DFT results

NbZr$_2$O$_6$ (space group Immm, no. 71), under 4 GPa pressure | GGA-PBEsol | cell volume per atom 10.4 Å3/atom
W$_2$Mo$_2$Se$_7$Te (space group P3m1, no. 156) | GFN1-xTB (tight binding) | cell volume per atom 19.2 Å3/atom
PtAuNi$_2$Si$_2$ (space group P3m1, no. 156), -1.5% (0001) biaxial strain | PET-OMAD-S (machine-learned potential) | cell volume per atom 13.6 Å3/atom
Te (space group Pm$\bar{3}$m, no. 221), under 4 GPa pressure | LDA | cell volume per atom 29.0 Å3/atom [experiment: Te (P3221) at ambient pressure: volume = 33.77 Å³/atom (diffraction)]
FeCoSb$_2$O$_8$ (space group Imm2, no. 44) | PBE+U | cell volume per atom 11.3 Å3/atom
In$_3$GaAsSb$_3$ (space group Cm, no. 8), uniaxially strained by +1.5% along [100] | GGA-PBEsol | cell volume per atom 31.6 Å3/atom
chalcopyrite CuAlS$_2$, uniaxially strained by +1.5% along [100] | MACE-MPA-0 (machine-learned potential) | cell volume per atom 18.9 Å3/atom [experiment: unstrained CuAlS2 (I-42d): volume = 18.38 Å³/atom (diffraction)]
PdNi3Si4 (space group Pm), -1% uniaxial strain along [100] | PET-OMat-S (machine-learned potential) | cell volume per atom 12.9 Å3/atom
Ge$_4$S$_2$SeTe (space group Cm, no. 8), uniaxially strained by +1.5% along [001] | GGA-PBEsol | cell volume per atom 22.0 Å3/atom
BaTiO$_3$ (space group P6$_3$/mmc, no. 194) | GGA-PBEsol | cell volume per atom 13.4 Å3/atom [experiment: BaTiO3 (R3m): volume = 12.84 Å³/atom (diffraction)]
β-tin Si (space group I41/amd) | r²SCAN | cell volume per atom 15.2 Å3/atom [experiment: Si (Fd-3m): volume = 20.02 Å³/atom (298 K, diffraction)]
MnCoPd$_3$Ni$_3$ (space group P$\bar{4}$m2, no. 115) | SevenNet-l3i5 (machine-learned potential) | cell volume per atom 12.9 Å3/atom
delafossite PdCoO$_2$, uniaxially strained by -1% along [11$\bar{2}$0] | GGA-PBEsol | cell volume per atom 10.0 Å3/atom
TiMoS$_5$ (space group Pm, no. 6) | GGA-PBE | cell volume per atom 23.2 Å3/atom
CaF$_2$ (space group P4$_2$/mnm, no. 136) | PET-MAD-S 1.6+D3(BJ) (machine-learned potential) | cell volume per atom 15.8 Å3/atom [experiment: CaF2 (Fm-3m): volume = 13.59 Å³/atom (diffraction)]
Ba$_2$LaCu$_3$O$_7$ (space group Pmmm, no. 47), +1.5% (001) biaxial strain | GGA-PBEsol | cell volume per atom 13.7 Å3/atom